Simulation summary

Task: estimate the PBEsol result for the (100) ZrHfSi₂ surface (Pmn2₁, No. 31) (3.8 Å thick film).
Answer: surface energy 2.1 J/m²

Task: estimate the PBEsol result for the (100) MoW surface (Cmmm, No. 65) (6.3 Å thick film).
Answer: surface energy 3.9 J/m²

Task: estimate the r2SCAN result for a neutral Ge interstitial in SnSi4C2Ge3 (Cm) (30-atom cell).
Answer: density of states within about 0.4 eV of the Fermi level 0.040 states/eV per atom

Task: estimate the PET-MAD-S 1.6+D3(BJ) (machine-learned potential) result for the (112̄0) AlGa₄P₅ surface (R3m, No. 160) (3.8 Å thick film).
Answer: surface energy 0.9 J/m²

Q: What does PBEsol give for the (100) BiInNi₂ surface (Pmn2₁, No. 31) (4.0 Å thick film)?
A: The mean distance to the nearest neighbour is 2.496 Å, the distance between the film's outermost nuclei is 3.596 Å and the shortest distance between two atoms is 2.445 Å.

Task: estimate the PBEsol result for the (0001) Cu₃InO₂ surface (R3̄m, No. 166) (6.5 Å thick film).
Answer: electron affinity 3.9 eV

Q: What does PBE give for MgCdTe₂ (P3m1, No. 156)?
A: The lattice constant a is 4.647 Å and the lattice constant c is 7.581 Å.

Q: What does PBE+D3 give for the (001) rock-salt cesium chloride surface (Fm3̄m, No. 225) (10.3 Å thick film)?
A: The ionization potential is 5.4 eV.
Experimentally, CsCl (Pm-3m) has an ionisation energy of 7.71 eV (photoelectric threshold).

Task: estimate the PBE0@PBE result for a 2D sheet of SnMg₂Br₆ (C2/m, No. 12) (1-layer-thick film).
Answer: calculated smallest direct gap 4.761 eV

Q: What does HSE06 give for the (010) surface of SnGeSi (Cm) (6.3 Å film, hydrogen-capped)?
A: The ionization potential is 5.1 eV.

Q: What does r2SCAN give for hexagonal perovskite rubidium nickel chloride?
A: The largest spin moment on one atom is 1.579 μB.
Experimentally, it has an ordered moment of 1.2 μB (for Ni, neutron diffraction).

Q: What does LDA give for the (110) Heusler MnCo₂Si surface (Fm3̄m, No. 225) (5.8 Å thick film)?
A: The mean distance to the nearest neighbour is 2.329 Å, the distance between the film's outermost nuclei is 4.055 Å and the shortest distance between two atoms is 2.260 Å.

Q: What does PBE give for the (100) Pt₂GeSi surface (Pmma, No. 51) (5.0 Å thick film)?
A: The work function is 4.9 eV.

Task: estimate the SevenNet-l3i5 (machine-learned potential) result for the (110) surface of CoNiB (Fmmm) (7.1 Å film).
Answer: surface energy 2.6 J/m²

Task: estimate the PBE+D4 result for In₄GaSb₅ (Imm2, No. 44).
Answer: volume 34 Å³ per atom

Task: estimate the PBEsol result for the V_N× defect in In₃NPAs (P3m1, No. 156) (periodic cell with 24 atoms).
Answer: density of states within about 0.4 eV of the Fermi level 0.204 states/eV per atom